Computed values

ordered In0.5Ga0.5As (P3m1, trigonal) by PBE → lowest optical phonon at the zone centre (negative if imaginary) 36.94 cm⁻¹
ordered Sn0.25Si0.75C (P-43m, cubic), ε_[111] = -1.2%, uniaxial by LDA → lowest optical phonon at the zone centre (negative if imaginary) 221.9 cm⁻¹, mean electronic relative permittivity 7.825, long-wavelength refractive index (mean over directions) 2.797
tantalum tungsten carbide Ta2WC3 (I4/mmm, tetragonal) by PET-OMat-S (machine-learned potential) → lowest optical phonon at the zone centre (negative if imaginary) 88.85 cm⁻¹
sodium zinc arsenide NaZnAs (P4/nmm, tetragonal), (001)-plane biaxial strain: +2.25% by LDA → lowest optical phonon at the zone centre (negative if imaginary) 63.18 cm⁻¹
LiInO2 (R-3m), +0.75% uniaxial strain along [0001] by PET-OMAD-S (machine-learned potential) → lowest optical phonon at the zone centre (negative if imaginary) 108.1 cm⁻¹
Sc2GeSiO7 (Cm, monoclinic) by PBE → lowest optical phonon at the zone centre (negative if imaginary) 97.20 cm⁻¹, mean electronic relative permittivity 3.701, long-wavelength refractive index (mean over directions) 1.924
ordered Si0.5Ge0.5 (Pmma, orthorhombic), (010)-plane biaxial strain: +3% by MACE-MPA-0 (machine-learned potential) → lowest optical phonon at the zone centre (negative if imaginary) 109.0 cm⁻¹
Tl3AsSe3 (R3m) by r2SCAN → lowest optical phonon at the zone centre (negative if imaginary) 18.93 cm⁻¹
Sr2HfGeO6 (Fm-3m, cubic) by revPBE → lowest optical phonon at the zone centre (negative if imaginary) -77.71 cm⁻¹
bismuth scandate (R-3c, rhombohedral) by MACE-MPA-0 (machine-learned potential) → lowest optical phonon at the zone centre (negative if imaginary) -147.0 cm⁻¹
GaInSb2 (P3m1) by LDA → lowest optical phonon at the zone centre (negative if imaginary) 27.48 cm⁻¹
ordered Li3OCl0.5Br0.5 (P4/mmm, tetragonal), +2% biaxial (001) strain at constant perpendicular cell length by PBEsol → lowest optical phonon at the zone centre (negative if imaginary) 102.2 cm⁻¹
SnGe (C2/m), +4.5% biaxial strain in the (010) plane by GFN1-xTB (tight binding) → lowest optical phonon at the zone centre (negative if imaginary) 76.77 cm⁻¹
ordered Zn2Sn0.5Si0.5O4 (I-4, tetragonal), (110)-plane biaxial strain: -1.5% by r2SCAN → lowest optical phonon at the zone centre (negative if imaginary) 76.40 cm⁻¹
Y-Cd compound YCd3 (Fm-3m, cubic), under 4 GPa pressure by optB88-vdW → lowest optical phonon at the zone centre (negative if imaginary) 109.8 cm⁻¹
D022 niobium trialuminide, ε_[001] = +2.4%, uniaxial by SevenNet-0 (machine-learned potential) → lowest optical phonon at the zone centre (negative if imaginary) 119.5 cm⁻¹
strontium zirconium tin oxide Sr2ZrSnO6 (Amm2, orthorhombic) by rigid-ion Morse (force field) (remark: doubtful) → lowest optical phonon at the zone centre (negative if imaginary) 81.05 cm⁻¹
iron cobalt boride Fe2Co21B6 (Fm-3m, cubic) by MACE-MPA-0 (machine-learned potential) → lowest optical phonon at the zone centre (negative if imaginary) 113.0 cm⁻¹
hafnium vanadium nitride HfVN2 (P-6m2, hexagonal) by PET-MAD-S 1.6 (machine-learned potential) → lowest optical phonon at the zone centre (negative if imaginary) 192.1 cm⁻¹
Mg2SnGeO6 (R3) by PBE → lowest optical phonon at the zone centre (negative if imaginary) 197.0 cm⁻¹, mean electronic relative permittivity 3.966, long-wavelength refractive index (mean over directions) 1.991, birefringence (extraordinary less ordinary index) 0.033
indium monosulfide (Pnnm, orthorhombic), (100)-plane biaxial strain: +3.6% by PBE → lowest optical phonon at the zone centre (negative if imaginary) 42.92 cm⁻¹
Na2MgC2O6 (R-3) by PBE → lowest optical phonon at the zone centre (negative if imaginary) 90.64 cm⁻¹, mean electronic relative permittivity 2.475, long-wavelength refractive index (mean over directions) 1.573, birefringence (extraordinary less ordinary index) -0.166 [observed: refractive index 1.45 (at 589 nm, along c)]
potassium zinc phosphide K4ZnP2 (R-3m, rhombohedral), (0001)-plane biaxial strain: +1.5% by PBEsol → lowest optical phonon at the zone centre (negative if imaginary) 49.67 cm⁻¹
magnesium lanthanum scandium oxide MgLaScO4 (I4mm, tetragonal) by CHGNet 0.3.0 (machine-learned potential) → lowest optical phonon at the zone centre (negative if imaginary) -230.3 cm⁻¹